DFT results

Hf2VN3 (No. 71), FM | GGA-PBE (remark: doubtful: it includes the strain energy of another functional's geometry) | ΔE_f: -1.48 eV per atom
Cs2AuBiBr6 (P4/mmm), at 4 GPa | GGA-PBEsol | lattice parameter along the a axis: 5.421 Å | c-axis length: 10.86 Å | ρ: 5.990 g/cm^3 | ⟨d_NN⟩: 2.880 Å | distance from gold to the closest atom in its first coordination shell: 2.664 Å | largest Au–ligand distance in the first coordination shell: 2.710 Å
HfZr4Se10 (No. 166) | GGA-PBE | ρ: 6.221 g/cm^3 | ⟨d_NN⟩: 2.806 Å | lattice parameter along the a axis: 4.434 Å | c-axis length: 62.69 Å | average distance from the Se site to its 4 nearest neighbors: 2.862 Å
CrTi5ZrN7 (No. 107) | GGA-PBEsol | net magnetization: 0.15 Bohr magnetons per atom
Li2TaNbO6 (No. 148) | GGA-PBE | electron band mass: 0.63 m0
CoNiSi4 (No. 166), uniaxial strain ε = +0.75% along [0001] | LDA | density of states within about 0.2 eV of the Fermi energy: 0.177 states/eV per atom | elastic strain energy: 0.596 meV atom⁻¹ | uniaxial normal stress (compression negative): 2.150 GPa
Si (Ia-3) | GGA-PBEsol | cell volume per atom: 18.0 Å³ per atom; vs experimental value: volume = 18.26 Å³/atom (diffraction)
SnSiO4 (No. 88) | GGA-PBEsol | cell volume per atom: 10.2 Å³ per atom
LaYSc2O6 (No. 164), [11-20]–[0001] shear strain: +5.4% | MACE-MPA-0+D3(BJ) (machine-learned potential) | elastic strain energy: 10.36 meV atom⁻¹ | tangential stress: 4.301 GPa
PbSn3S4 (R-3m), at 3 GPa | GGA-PBE | lattice parameter along the a axis: 4.093 Å | c-axis length: 40.11 Å | ρ: 5.921 g/cm^3 | ⟨d_NN⟩: 2.885 Å | distance from lead to the closest atom in its first coordination shell: 2.944 Å | largest Pb–ligand distance in the first coordination shell: 2.944 Å
CaH4ZnO4, freestanding sheet, in-plane ε_xx = ε_yy = +1% | GGA-PBE | electron band mass: 0.61 m0
CdHgSeTe (No. 25), [001]–[010] shear strain: +5.4% | HSE (remark: doubtful: the step to a band edge, which was taken from another method's bands, may not hold here) | calculated band gap: 0.18 eV
ZrVMnOs (F-43m) | GGA-PBE | ΔE_f: -0.23 eV per atom
beta-quartz SiO2, +1.2% equibiaxial strain in (0001) | PBE0@PBE | calculated band gap: 8.10 eV; vs experimental value: unstrained SiO2 (amorphous): band gap = 9.3 eV (photoconductivity)
Ba3SeTe2 (No. 187), cell parameters taken from Pb3SeTe2 | HSE03 | calculated minimum direct energy gap: 2.098 eV
MgZn2O3 (No. 186), at a pressure of 6 GPa | PET-OMat-S (machine-learned potential) | cell volume per atom: 11.8 Å³ per atom